Simulation summary

cubic copper (Cu) (space group Fm$\bar{3}$m), Ag solute atom at the (111) surface, unreconstructed, with the A step (close-packed, with a square microfacet), on the vicinal (557) surface with terraces 12.4 Å wide, one Ag per 7.6 Å of step, with Ag attached to the step as an adatom; GGA-PBEsol (remark: converged only to about 0.04 eV); change in the work function from the clean surface's -0.15 eV
cubic ruthenium monoaluminide (RuAl) (space group Pm$\bar{3}$m), suspended (110)-oriented film, 2.95 nm in thickness,, 14 atomic layers, with 7.9 H atoms/nm² adsorbed in an ordered layer on the top face, 300 K, current along [1-10]; r²SCAN (remark: not checked against measurements; a slightly lower magnetic state may exist; for the clean film: magnetic here, unlike the bulk, perhaps spuriously; for the clean film: functionals differ widely on its moments); ratio to the clean film's ballistic conductance (along the same crystal direction) 0.931
tetragonal (P42/nmc) phase of ZrO$_{2}$ with cation-site Sc on 6.25% of cation sites and anion-site F on 3.12% of anion sites, stress-free, one quasi-random Zr30Sc2O62F2 cell; HSE06 on r²SCAN+rVV10 geometries (remark: not checked against measurements); highest filled level relative to the polar Pca21 phase's (aligned at the anions) -0.16 eV; lowest empty level relative to the polar Pca21 phase's (aligned at the anions) 0.02 eV
OH- and NH-terminated β-Si$_{3}$N$_{4}$(0001) (6.0 OH/nm², 6.0 NH/nm²), tris(acetylacetonato)ruthenium adsorbed, 1.50 nm² cell; optB88-vdW//r²SCAN+rVV10 (remark: not checked against measurements; a lower, reacted state exists; the slab has a lower form); molecular adsorption energy (negative if bound) -1.17 eV
phosphosilicate glass (P/Si molar ratio 0.125, simulated as Si$_{32}$P$_{4}$O$_{74}$), one H2O molecule, at one cell's bottleneck, in a ring of 7 Si, 2 P and 9 O atoms, centred 2.13 Å from the nearest atom of the undisturbed glass, closest contact H to O 1.72 Å; PBE0-D3(BJ) on r²SCAN+rVV10 geometries (remark: not checked against measurements; the glass is a bond-switching model); barrier to permeation (highest point of the easiest path through the glass, relative to the free gas) 0.06 eV; barrier to diffusion (highest point of the easiest path through the glass, relative to the lowest site) 0.57 eV
bare W(110) versus amorphous Si3N4 with 4.3 NH2 and 4.3 NH per nm², initial uptake of Mo(CO)6 after the inhibitor trimethoxy(propyl)silane (100 Pa; a full layer wherever it stays), precursor at 10 Pa; transition-state theory on r²SCAN+rVV10 (no better than guessing on published processes) (remark: this method missed its lab check on sticking probabilities; first steps on ideal surfaces, not a film's selectivity; one patch of a glass that a learned potential made; the slab has a lower form; this approach missed its lab check on selectivity); log10 of the uptake rate on W(110) over that on Si3N4 (150 °C) 11.8
SiH2(NHtBu)2 adsorbed on bare InP(110), coverage 0.68 per nm², intact; HSE06-D3//r²SCAN+rVV10 (remark: the same calculation in r2SCAN+rVV10 missed its lab check); adsorption energy (negative if bound) -1.57 eV
gaseous PdOCl, name: chlorooxopalladium; ωB97M-V without VV10//ωB97X-D3(BJ) (remark: not checked against measurements); mean static electronic polarizability 8.28 Å³
cubic nickel monoaluminide (NiAl) (space group Pm$\bar{3}$m), free-standing [110] NW (diameter 0.61 nm), 10 atoms per repeat, as Al5Ni5; RPBE on rescaled r²SCAN geometries (remark: this method missed its lab check on elements' work functions); work function 4.17 eV
0.25 ML O(fcc)/Ir(111)-(2×2), C atom (bonded to 3 H and N; C-N 1.36 Å; one of 2 alike) of intact adsorbed HfCp(NMe2)3, coverage 0.98 per nm²; r²SCAN on r²SCAN+rVV10 geometries; Bader charge of C (ground state) 0.50 e; Bader charge of C (with the core hole, counting its charge) -0.67 e; adsorbate's gain of Bader electrons with the core hole (which overstates the charge transfer) 0.72; range of the initial-state C 1s shifts over the like atoms (highest less lowest) 0.09 eV
alpha-aluminum(III) oxide, carbon on the oxygen site adjacent to carbon on the aluminum site (CO–CAl), charge -3, C1 symmetry, local vibrational mode: the only one, mainly a stretch of C-C; r²SCAN (remark: its lab check passed, but had no case like this); isotope shift of the harmonic wavenumber (¹³C in place of ¹²C at both of the defect's C) -75.7 cm-1
Si$_{0.5}$Ge$_{0.5}$(100)(2×1) with two H per dimer (one on each atom), etch step (*Ge)(*GeH)(*Si)Si(OH) + H2O(g) + H2O(g) → (*Ge)(*GeH)Si(OH)2 + *SiH + H2O(g) (H2O breaking the Si-Si back bond, with a second H2O as the proton's relay), at the Si that starts bonded to O at 1.66, Si at 2.36, Ge at 2.41 and Ge at 2.47 Å, whose 2.36 Å bond breaks, 1.22 nm² cell; r²SCAN+rVV10 (remark: its k-points omit Γ, so the gap may be too wide; one random arrangement of the alloy); highest occupied level of the slab (before the step, relative to vacuum) -4.92 eV; lowest unoccupied level of the slab (before the step, relative to vacuum) -3.29 eV; highest occupied level of the slab (after the step, with any gaseous product gone, relative to vacuum) -4.94 eV
monoclinic (P21/c) ZrO2 with Al on 6.25% of the cation sites and V on 6.25% of the cation sites, stress-free, one quasi-random Zr28Al2V2O64 cell; GGA-PBEsol (remark: not checked against measurements); shortest edge of the pseudocubic cell 5.094 Å; middle edge of the pseudocubic cell 5.136 Å; longest edge of the pseudocubic cell 5.319 Å
H in-diffusion at θ-CuAl$_{2}$(001) (Al termination), the most weakly bound atom of an adsorbed layer of 9.6 H atoms/nm² (7 per cell), with the others left on the surface, from its most stable site on the surface to that up to 2.15 Å deep; BEEF-vdW on rescaled rev-vdW-DF2 geometries (remark: not checked against measurements; the saddle leads to a state with another adatom moved); overall barrier (without zero-point energy) 0.74 eV
amorphous HfF$_{4}$ model, top Hf atom (originally bonded to 6 F) carrying 1 Cl (the surface has 1 F fewer), 1.39 nm² cell; r²SCAN+rVV10 (remark: one site of one small amorphous model); Bader charge of the Hf atom 2.80 e; outward displacement of the Hf atom 0.00 Å; length of the Hf atom's shortest bond to the surface 2.06 Å; number of the Hf atom's remaining bonds to the surface 4
elemental silicon (Si), nitrogen substitutional (NSi), charge -1, N relaxed off the site, no free-carrier scattering, 1e20 defects/cm³; PBEsol (partly with r²SCAN force constants) + T-matrix and Boltzmann transport (remark: the same calculation in r2SCAN missed its lab check on dopants that give free carriers; from a small supercell, whose images affect the defect strongly; sensitive to a small gap between the defect's levels); lattice thermal conductivity at 200 K 72.8 W/(m K); lattice thermal conductivity at 400 K 41.7 W/(m K); lattice thermal conductivity at 600 K 30.2 W/(m K)
cubic strontium disilicide; r²SCAN; lattice constant a 6.543 Å; vs experiment: a = 6.515 Å (diffraction)
the gas-phase ion-pair formation e⁻ + SiClBrI → SiClI⁺ + Br⁻ + e⁻; ωB97M-V//ωB97X-D3(BJ) (remark: not checked against measurements); thermochemical threshold energy at 0 K 7.94 eV
C (space group Fd-3m), O on C's site next to a vacancy of C, charge -2, spin 1, about Cs symmetry, nucleus: C with 4 C at 1.54 to 1.55 Å, 5.14 Å from the atom with the most spin, mean of 2 alike; HSE; isotropic ¹³C hyperfine coupling a 13.8 MHz; axial ¹³C hyperfine coupling b (A∥ = a + 2b) 1.75 MHz; net spin on the atom (in its Voronoi cell) 0.027 electrons; net s spin on the atom (in its PAW sphere) 0.004 electrons; net p spin on the atom (in its PAW sphere) 0.017 electrons
baddeleyite-type hafnium(IV) oxide, hydrogen interstitial defect adjacent to nitrogen on the oxygen site (H$_\text{i}$–N$_\text{O}$), on the O site with 3 Hf neighbours at a mean 2.08 Å, net spin 1 μB at charge +3 and 0 μB at charge +2, in a metastable form at charge +3; DD-r²SCAN (remark: it has rearranged away from the named sites; one charge is never the lowest (negative U); the pair isn't bound at some charges; the carrier changes its orbital on the way; the host also self-traps holes; from an extrapolated curve; such barriers missed their lab check, and real ones can be far lower); classical capture barrier from the configuration-coordinate curves (hole capture at charge +2) 0.03 eV
regular carbon-carbon bond close to the polar-face 4H-SiC/SiO$_{2}$ interface in model 4, 1.1 Å into the 4H-SiC from interface 1, the Si face, (0001), of 4H-SiC against SiO2, at a site bonded to 1 C + 3 Si; HSE (remark: one site in one model; the defect moves or rebonds away from this site; this method missed its lab check); isotropic C-13 hyperfine coupling of the atom with the most spin (charge state +1) 173.8 MHz
splitting of SiCl$_{3}$CH$_{3}$* into co-products CH$_{3}$* and SiCl$_{3}$* on the (110) face of tungsten; rev-vdW-DF2 (remark: not checked against measurements); reaction energy (each species adsorbed separately) -1.67 eV
α-cristobalite SiO$_{2}$(101) with 4.9 single Si-OH groups per nm², reaction O-SiH(NMe2)2* + H → O-SiH(NMe2)* + HNMe2 (ligand's removal by a hydrogen atom; following O-H* + SiH(NMe2)3 → O-SiH(NMe2)2* + HNMe2; the grafted Si is bonded to one O of the surface), 1.63 nm² cell; HSE06-D3(BJ)//r²SCAN+rVV10 (remark: not checked against measurements); adsorption energy before reaction (negative if bound) -0.01 eV; reaction energy (from the separated reactants to the separated products) 0.26 eV
the gas-phase protolysis Ni(CH2CHCH2)Cp + N2H4 → Ni(CH2CHCH2)(NH2NH) + CpH; ωB97M-V//ωB97X-D3(BJ) (remark: this method missed its lab check on transition metals' reaction enthalpies); reaction enthalpy at 298 K 81.4 kJ/mol; Gibbs energy of reaction at 100 °C and 1 bar 78.7 kJ/mol; Gibbs energy of reaction at 200 °C and 1 bar 77.5 kJ/mol; Gibbs energy of reaction at 300 °C and 1 bar 76.3 kJ/mol; Gibbs energy of reaction at 400 °C and 1 bar 75.0 kJ/mol